HgSe in I4/m / r2SCAN+rVV10 / formation energy: -0.15 eV/atom [experiment: HgSe (α, F-43m): formation enthalpy = -58 kJ/mol (298 K, average of high-temperature measurements, third law vapour pressure)]
AgSbS2 in C2 / DFT-HSE06 / calculated band gap Eg: 0.55 eV [experiment: AgSbS2 (phase not stated): band gap = 1.73 eV]
EuBe3Al2O7 in R3m / DFT-r2SCAN / maximum atomic magnetic moment μ_max: 6.84 μ_B / magnetization: 0.70 T / energy of the lowest non-ferromagnetic order relative to the ferromagnetic state: 2 meV per magnetic atom
KFe2As2 in I4/mmm / DFT-r2SCAN / maximum atomic magnetic moment μ_max: 2.94 μ_B / magnetization: 0.00 T / energy of the lowest non-ferromagnetic order relative to the ferromagnetic state: -374 meV per magnetic atom
K2NaRuO4 in P2/c / DFT-r2SCAN / calculated band gap Eg: 1.50 eV
CoI2 in Pna2_1 / r2SCAN+U+rVV10 / atomic volume: 36.2 Å^3/atom
RbLiZn3S4 in I-4m2 / HSEsol / net magnetization: 0.00 Bohr magnetons per atom
Ba2NH in R-3m / r2SCANh / formation energy: -0.66 eV/atom
UPS in I4/mmm / r2SCAN+rVV10 (remark: the magnetic order is undecided) / net magnetization: 0.80 Bohr magnetons per atom [experiment: UPS (P4/nmm): saturation moment per atom = 0.3467 μB (5 K, spontaneous moment from easy-axis magnetisation)]
Cs2NaCeCl6 in Fm-3m / DFT-r2SCAN / net magnetization: 0.10 Bohr magnetons per atom
ordered CsI0.25Br0.75 in Pm-3m / rev-vdW-DF2 / formation energy: -1.76 eV/atom
NaScI4 in Cmcm / r2SCAN+rVV10 / net magnetization: 0.00 Bohr magnetons per atom
NaVF6 in R-3 / DFT-r2SCAN / formation energy: -2.99 eV/atom
PbPdO2 in Imma / DFT-HSE06 / atomic volume: 15.2 Å^3/atom [experiment: volume = 15.05 Å³/atom (diffraction)]
tetragonal double perovskite Sr2CdWO6 / DFT-HSE06 / calculated Eg (direct): 4.63 eV
Ti2Ni2In in P4/mbm / DFT-r2SCAN / B0: 151 GPa
Sc4Hf3O12 in P-1 / DFT-r2SCAN / G-modulus: 81 GPa / modulus of elasticity: 214 GPa
zircon-type HoCrO4 / DFT-PBE (remark: 4f moments left out) / net magnetization: 0.17 Bohr magnetons per atom
K2TiAs2 in Ibam / DFT-PBE / net magnetization: 0.00 Bohr magnetons per atom
Li2ReO3 in C2/c / DFT-r2SCAN / atomic volume: 8.4 Å^3/atom [experiment: Li2ReO3 (R3c): volume = 8.79 Å³/atom (diffraction)]
CrU(PO4)2 in Cm / r2SCAN+U / formation energy: -2.73 eV/atom
NaMn2F6 in P-1 / DFT-PBE / maximum atomic magnetic moment μ_max: 3.54 μ_B / magnetization: 0.00 T / energy of the lowest non-ferromagnetic order relative to the ferromagnetic state: -13 meV per magnetic atom
CrO(SO4) in P-1 / PET-OMat, harmonic (on a structure that the potential relaxed and DFT didn't) / minimum optical mode frequency at Γ from a machine-learning force field (MLFF, imaginary modes negative): 10 cm^-1 / maximum phonon frequency at Γ from a machine-learned interatomic potential (no NAC): 1090 cm^-1 / minimum phonon frequency over cell-doubling q-points with a machine-learned interatomic potential (negative values denote imaginary frequencies): -33 cm^-1 / imaginary soft-mode frequency from an ML potential (most negative value, 0 if none): -33 cm^-1 / maximum phonon frequency (machine-learning potential): 1109 cm^-1
Cs4Au2O in I-42m / DD-RSH-CAM with spin-orbit coupling / calculated smallest vertical gap relative to the band gap Eg, both from DD-RSH-CAM: 0.00 eV